Calculated properties

Ba2Ge3H3In3Sr (space group R3), cell parameters taken from Ba2SrIn3Sn3H3 / HSE12 / calculated band gap: 0.5 eV
alpha-W, under uniaxial strain of -2.25% in the [111] direction, other dimensions fixed / r2SCAN / calculated band gap: 0.0 eV [experiment: unstrained W (Im-3m): band gap = 0 eV (a metal, no gap)]
NbW3S4Se4 (space group Imm2) / HSE06+D3(BJ) / calculated band gap: 0.0 eV
CdSSeSn (space group P6_3mc) / DD-RSH-CAM / calculated band gap: 1.1 eV
Ga4In2S5Se (space group Cm), [010], [100] shear strain component = +3.6% / PBEsol+D3(BJ) / calculated band gap: 1.0 eV
RbTaP2O8 (space group C2/m), +0.5% uniaxial strain along [001] / HSE06 / calculated band gap: 5.0 eV
F8Na3Ta (space group C2/c), 8 GPa / HSE03 / calculated band gap: 7.0 eV
FeSe2Tl (space group C2/m), under uniaxial strain of -3% in the [010] direction, other dimensions fixed / PBEsol (remark: not the ground state; doubtful) / calculated band gap: 0.0 eV [experiment: unstrained FeSe2Tl (C2/m): band gap = 0.68 eV (electrical conductivity vs temperature)]